revTPSS run on Li₂BaSbP (I4mm), with the lattice vectors of Li₂BaAsP finished: calculated energy band gap = 0.00 eV
HSE06+D3(BJ) run on PtSeTe (C2/m), sheared by +0.75% between the [010] and [001] axes finished: calculated energy band gap = 0.00 eV
DFT (r2SCAN) run on Fr₂ZnCdI₆ (P3̄m1), with the lattice vectors of Fr₂MgZnI₆ finished: calculated energy band gap = 2.35 eV
hybrid DFT (HSE06) run on AlB₂N₃ (P4̄m2) finished: calculated energy band gap = 3.55 eV
hybrid DFT (HSE06) run on AlB₂PAs₂ (Imm2), uniaxially strained by -1% along [010] finished: calculated energy band gap = 1.40 eV
HISS run on Al₅N₄As (Imm2) finished: calculated energy band gap = 0.00 eV
HSEsol+SOC run on LiCu₃TiTe₄ (P4̄3m), (111)-plane biaxial strain: +3% finished: calculated energy band gap = 1.65 eV [experiment: unstrained LiCu3TiTe4 (P-43m): band gap 1.34 eV (powder, diffuse reflectance)]
DFT (r2SCAN) run on NaRb₂TlF₆ (R3̄), (0001)-plane biaxial strain: -2.25% finished: calculated energy band gap = 4.45 eV
hybrid DFT (HSE06) run on La3TaO7 (C2221) finished: calculated energy band gap = 5.29 eV [experiment: La3TaO7 (orthorhombic weberite, Cmcm): band gap 4.6 eV]
DFT (r2SCAN) run on BeGeN₂ (I4̄2d), (001) plane strained biaxially by +2.4%, remaining dimensions unchanged finished: calculated energy band gap = 3.67 eV [experiment: unstrained BeGeN2 (Pmc21): band gap 4.9 eV (powder, diffuse reflectance)]
B3PW91 run on Ta₂O₅ (Cmmm), at a pressure of 6 GPa finished: calculated energy band gap = 3.92 eV [experiment: Ta2O5 (phase not stated) at ambient pressure: band gap 4.1 eV (approximate value)]
AM05 run on Nb₃CrMo₄ (P4/mmm) finished: calculated energy band gap = 0.00 eV
HISS run on LaMgAg2In2 (P-3m1) finished: calculated energy band gap = 0.00 eV
hybrid DFT (HSE06) run on Zr2GaSb3 (P-4m2) finished: calculated energy band gap = 0.00 eV
DD-r2SCANH run on SrTeO₄ (P2/c) finished: calculated energy band gap = 5.03 eV
HSEsol run on Mg₂Cd₃S₄Se (Imm2), (001)-plane biaxial strain: +0.75% finished: calculated energy band gap = 2.50 eV
evGW@r2SCAN run on HgZnSe₂ (Pmn2₁) finished: calculated energy band gap = 0.63 eV
hybrid DFT (HSE06) run on VNi₂ (Cmcm), with the lattice vectors of NbNi₂ finished: calculated energy band gap = 0.00 eV
hybrid DFT (HSE06) run on ScHfGe4 (Pm) finished: calculated energy band gap = 0.00 eV
hybrid DFT (HSE06) run on PbSn₂ZnS₄ (Cm), (100) plane strained biaxially by +3%, remaining dimensions unchanged finished: calculated energy band gap = 1.98 eV
DFT (PBEsol) run on hexagonal delafossite ScCuO₂, uniaxially strained by -1% along [11̄00] finished: calculated energy band gap = 2.28 eV [experiment: unstrained ScCuO2 (phase not stated): optical gap 3.3 eV]
WC run on CdZn₅Se₃Te₃ (P3m1) (remark: doubtful: the gap is so narrow that the bands may be crossed or inverted) finished: calculated energy band gap = 0.03 eV
hybrid DFT (HSE06) run on Cd₆SeTe₅ (P4̄m2) finished: calculated energy band gap = 1.53 eV
LAK run on Cu₂NiSiO₄ (P2/m), uniaxially strained by -0.8% along [001] finished: calculated energy band gap = 1.92 eV
TASK run on K₂CdZnP₂ (P6̄m2) finished: calculated energy band gap = 1.21 eV
hybrid DFT (HSE06) run on CrN₂ (P6₃/mmc) finished: calculated energy band gap = 0.79 eV
HSE12s run on Hf2ZnN (R-3m) finished: calculated energy band gap = 0.00 eV
MVS run on MgBe5S2Te4 (P3m1), -1.5% uniaxial strain along [0001] finished: calculated energy band gap = 1.47 eV
hybrid DFT (HSE06) run on Mg₂Zn₂SeS₃ (C2) finished: calculated energy band gap = 3.63 eV
DFT (PBEsol) run on Ba4SrO5 (I4/m), +3.38% shear strain between [110] and [001] finished: calculated energy band gap = 1.99 eV
PBEsol+DMFT run on Lu₂RuP (Amm2) finished: calculated energy band gap = 0.00 eV
hybrid DFT (HSE06) run on h-BN, uniaxially strained by +0.75% along [11̄00] finished: calculated energy band gap = 5.49 eV [experiment: unstrained BN (hexagonal, P63/mmc): band gap 6.0 eV (direct)]